## Rb$_{2}$TcOF$_{4}$ (space group Cmc2$_{1}$, orthorhombic)
r²SCAN results
largest atomic moment: 1.36 μB
magnetisation: 0.00 T
lead of parallel spins over the best other order: -16 meV per magnetic atom

## Cu2Mn3F10 (space group P1)
r²SCAN+U results
formation energy: -2.5 eV/atom

## FeNiAl2 (space group Fm-3m), double counting: fixed, kelvin: 600
PBEsol+DMFT at 600 K with a fixed double counting results
magnetic ions' share of the states at the poorer edge of the gap by DMFT, taken as 0 if there is no gap or a wide band sets it: 0.0 %

## SrGeOsO$_{5}$ (space group C2/c, monoclinic)
r²SCAN results
largest atomic moment: 0.61 μB
magnetisation: 0.00 T
lead of parallel spins over the best other order: -96 meV per magnetic atom

## RbSbO3 (space group R-3)
r²SCAN results
formation energy: -1.7 eV/atom

## La$_{2}$ScAlO$_{6}$ (space group P2$_{1}$/c, monoclinic)
r²SCAN results
bulk modulus: 178 GPa

## AlCrVTe$_{4}$ (space group Pmc2$_{1}$, orthorhombic)
r²SCAN results
remark: the magnetic order is undecided
largest atomic moment: 3.20 μB
magnetisation: 0.18 T
lead of parallel spins over the best other order: -12.1 meV per magnetic atom

## Li$_{3}$ScF$_{6}$ (space group P$\bar{3}$c1, trigonal)
PBE0 results
formation energy: -3.5 eV/atom

## EuPS3 (space group P21/c)
r²SCAN results
volume: 23 Å³/atom
lab value: volume 23.32 Å³/atom (diffraction)

## Be$_{2}$Ti$_{2}$ON$_{2}$ (space group R$\bar{3}$m, rhombohedral)
r²SCAN+rVV10 results
calculated band gap: 0.0 eV

## LiPt$_{2}$NbS$_{6}$ (space group P3m1, trigonal)
r²SCAN+rVV10 results
net magnetic moment: 0.0 μB/atom

## BaCuBi (space group P63/mmc)
GGA-PBE results
volume: 31 Å³/atom
lab value: volume 30.43 Å³/atom (diffraction)

## caesium lead triiodide (CsPbI$_{3}$) (space group P$\bar{1}$, triclinic)
r²SCAN+rVV10 results
formation energy: -1.1 eV/atom
lab value: CsPbI3 (Pnma): formation enthalpy -538.9 kJ/mol (solution calorimetry in DMSO)

## Rb$_{4}$Th$_{3}$O$_{8}$ (space group R$\bar{3}$m, rhombohedral)
GGA-PBE results
calculated least direct gap: 3.01 eV

## TlSc5S8 (space group C2/m)
r²SCAN results
mass that the first step gives off as S: 3.3 %

## CsGa$_{3}$As$_{2}$S$_{2}$ (space group I$\bar{4}$m2, tetragonal)
HSE06 results
calculated band gap: 1.8 eV